Calculated properties

| compound | space group | system | method | result | measured |
|---|---|---|---|---|---|
| ScWO₄ | Cmmm, orthorhombic | - | r²SCAN+U | shear modulus μ 102 GPa; Young's modulus 264 GPa | - |
| AgMg₂GaSe₄ | I4̄2m, tetragonal | - | r²SCAN+rVV10 | E_form -1.0 eV per atom | - |
| CuGa₃As₂Se₂ | P4̄m2, tetragonal | - | r²SCAN | volume per atom 22 A^3/atom | - |
| NaNiIO₆ | P312, trigonal | - | r²SCAN+U | Γ_4ph/Γ_total of heat-carrying phonons at 300 K (r2SCAN+U, BTE) 10.8 % | - |
| Y₄Zr₃O₁₂ | P1, triclinic | - | r²SCAN | magnetization M 0.0 Bohr magnetons per atom | - |
| Ca₇Pd₂Au₂ | Imm2, orthorhombic | - | r²SCAN | shear modulus μ 16 GPa; Young's modulus 43 GPa | - |
| V₄SiN₃ | P6₃/mmc, hexagonal | - | PBEsol | E_form -1.0 eV per atom | - |
| Sr₅V₃O₁₃ | P6₃/m, hexagonal | - | r²SCAN | shear modulus μ 32 GPa; Young's modulus 84 GPa | - |
| La₂MgNi₉ | R3m, rhombohedral | - | r²SCAN | E_form -0.2 eV per atom | - |
| cristobalite-type BPO4 | I-4 | - | HSE06 | volume per atom 11 A^3/atom | volume = 10.38 Å³/atom (diffraction) |
| Ca₂Al₃Ge | Cm, monoclinic | - | r²SCAN+rVV10 | D_calc 2.96 g/cm3; ΔE vs. competing phases 78 meV/atom; cohesion energy 3.68 eV per atom; electronic DOS g(E_F) 0.39 per eV per atom | - |
| GeSiO₄ | P3₁21, trigonal | temperature: 300 | HSE06 | lattice thermal conductivity (LTC) along the highest-LTC direction, HSE06-BTE, 300 K 7.48 W/mK; direction-averaged LTC in the isotopically pure limit at 300 K (phonon BTE at the HSE06 level) 5.07 W/mK; relative weight of the four-phonon channel in the scattering of phonons that carry heat, from HSE06-based Boltzmann transport at 300 K 27.1 %; phonon mean free path at which the normalized cumulative κ_L reaches 0.5 (BTE with HSE06, T = 300 K) 30.8 nm; BTE-calculated a-axis lattice thermal conductivity κ_L at T = 300 K at the HSE06 level 3.82 W/mK; κ_ph,b (300 K, HSE06 BTE) 3.82 W/mK | - |